Computed values

Within PBE+U, Fe3Li2O8W (#9) is found to have a lattice constant a of 6.009 Å, a unit cell dimension b of 10.43 Å, a c-axis length of 9.800 Å and a lattice parameter β (conventional cell) of 90.80 °.

Within MACE-MPA-0 (machine-learned potential), CuGaS2 (P63/mmc) (remark: without LO-TO splitting) is found to have an ω_max(Γ) of 463 cm-1. Experiment gives CuGaS2 (chalcopyrite, I-42d) a highest zone-centre phonon of 372 cm⁻¹ (Raman spectroscopy).

Within PET-MAD-S 1.6 (machine-learned potential), ordered Hf0.75Zr0.25O2 (#115) (-1% biaxial strain parallel to (100)) is found to have a cell volume per atom of 11.0 Å³ per atom.

AuNaO8Re2 (#82) (under an applied pressure of 4.5 GPa) was studied in PBEsol, where its lattice constant a equals 5.209 Å, its c-axis length equals 11.10 Å, its ρ equals 7.942 g/cm³, its mean distance to the closest neighbouring atom equals 1.851 Å, its minimum distance from Na to its nearest neighbors equals 2.389 Å and its maximum first-shell Na–neighbour separation r_max equals 2.497 Å.

Within r2SCAN, MoN2Ti (#123) is found to have a cell volume per atom of 9.8 Å³ per atom.

Within PBEsol, Ca2O6SnZr (#123) (remark: doubtful: it includes the strain energy of another functional's geometry) is found to have an E_form of -2.69 eV/atom.

wurtzite ZnTe (P63mc) was studied in PBE0@PBE, where its calculated band gap equals 2.64 eV. As measured, ZnTe (P63mc) has a band gap of 2.3 eV (nanostructure, micro-photoluminescence of single nanowires at room temperature).

CuPt-ordered In2PAs (R3m) was studied in PET-OMAD-S (machine-learned potential), where its lowest zone-centre optic mode frequency (negative when imaginary) equals 47.37 cm-1.

InS (Pnma) was studied in PBEsol, where its energy difference ΔE with respect to the Pnnm phase equals 91.84 meV per atom.

Within PBE+D3(BJ), PbMnI4 (R-3m) (-0.5% biaxial strain in the (0001) plane) is found to have a perpendicular strain ε⊥ along the (0001) normal of 0.353 %.

Within PBEsol, O6Pb2SnZr (#8) (+2.4% (001) biaxial strain, out-of-plane dimension fixed) is found to have an effective mass of electrons of 0.38 mₑ.

C2HfSi (#156) was studied in PBEsol, where its calculated Eg (direct) equals 1.087 eV.

BaO6PbZr2 (#25) was studied in PBEsol, where its lattice constant a equals 4.166 Å, its unit cell dimension b equals 8.324 Å, its c-axis length equals 4.202 Å, its ρ equals 7.099 g/cm³ and its mean distance to the closest neighbouring atom equals 2.179 Å.

CoCrSi2 (#4) (shear strain of +6.75% between the [001] and [010] directions) was studied in PBE, where its density of electronic states g(E) within roughly 0.2 eV on either side of the Fermi level equals 0.729 states/eV per atom, its spin polarization ratio near the Fermi energy equals -9.65 %, its largest local magnetic moment (spin contribution) equals 0.453 Bohr magnetons, its total energy per atom referenced to zero strain equals 17.68 meV per atom and its shear stress τ equals 7.138 GPa.

cubic diamond (C) was studied in LDA (remark: without LO-TO splitting), where its ω_max(Γ) equals 1324 cm-1. In experiments on it, the highest zone-centre phonon is 1332 cm⁻¹ (diamond, single crystal, Raman).

Al3NiPt (#156) was studied in PBE (remark: without LO-TO splitting), where its ω_max(Γ) equals 369 cm-1.

PtSe3TeZn3 (#123) was studied in RPBE, where its cell volume per atom equals 21.4 Å³ per atom.

Al3As2Sb (#156) (+1% biaxial strain parallel to (10-10)) was studied in PBEsol, where its cell volume per atom equals 25.2 Å³ per atom.

Within LDA, CdMgO8Zn6 (#8) is found to have a calculated Eg (direct) of 0.919 eV.

Within r2SCAN, ordered CdS0.8Se0.2 (#8) (+3% (010) biaxial strain, out-of-plane dimension fixed) is found to have an effective mass of electrons of 0.13 mₑ.

Within HSE06, BInN2 (#115) is found to have a calculated Eg (direct) of 1.995 eV.

AlBN2 (Pmmn) (at 2 GPa) was studied in PBE0@PBE, where its calculated Eg (direct) equals 5.763 eV.

Within PBE, alpha-Br3CsSn is found to have a G_VRH of 8.61 GPa, a Young's modulus (Voigt–Reuss–Hill average) of 22.51 GPa, an elastic modulus C11 of 43.46 GPa, an elastic modulus C12 of 7.49 GPa and an elastic modulus C44 of 4.99 GPa.

Within r2SCAN, L12 TiZn3 is found to have a cell volume per atom of 14.6 Å³ per atom. As measured, it has a volume of 15.20 Å³/atom (diffraction).